Simulation summary

DFT-r2SCAN predicts that CrFe4B2Si in I4/mcm has a net moment of 1.1 μB per atom. PBE+U gives CoHf<sub>2</sub>O<sub>5</sub> in No. 63 a net moment of 0.4 μB per atom. DFT-PBEsol predicts that Sr<sub>2</sub>HfMnO<sub>6</sub> in No. 123 ((001) in-plane biaxial strain of +2.4%, no out-of-plane cell relaxation) (remark: not the ground state) has a net moment of 0.3 μB per atom. DFT (LDA) gives VTaO<sub>4</sub> in No. 109 ((001) in-plane biaxial strain of +2%, no out-of-plane cell relaxation) a net moment of 0.3 μB per atom. DFT-PBEsol predicts that ordered MnSe<sub>0.5</sub>Te<sub>0.5</sub> in No. 21 ([001] axis strained uniaxially by +1%) has a net moment of 0.0 μB per atom. DFT-PBE predicts that a sheet of VPtS2Se2 (on the lattice of SnPtS2Se2) has a net moment of 0.2 μB per atom. DFT-PBE predicts that InScMn<sub>2</sub>O<sub>6</sub> in No. 164 (opposite spins on successive (0001) layers) has a net moment of 0.0 μB per atom. DFT-r2SCAN predicts that Cs<sub>3</sub>CoF<sub>5</sub> in No. 127 has a net moment of 0.3 μB per atom. DFT-PBEsol predicts that RbVO<sub>2</sub> in No. 123 (at the lattice parameters of KVO<sub>2</sub>) has a net moment of 0.5 μB per atom. DFT-HSE06 gives Y<sub>3</sub>NiAlS<sub>7</sub> in No. 173 (ferromagnetic) a net moment of 0.2 μB per atom. DFT-PBE gives GaFeO<sub>3</sub> in No. 148 a net moment of 0.0 μB per atom. In experiments on GaFeO3 (orthorhombic Pc2_1n, Pna21), the saturation moment per atom is 0.09 μB (ceramic, 5 K, vibrating sample magnetometry). PBE+U predicts that CdFe<sub>2</sub>B<sub>2</sub>O<sub>7</sub> in No. 167 has a net moment of 0.0 μB per atom.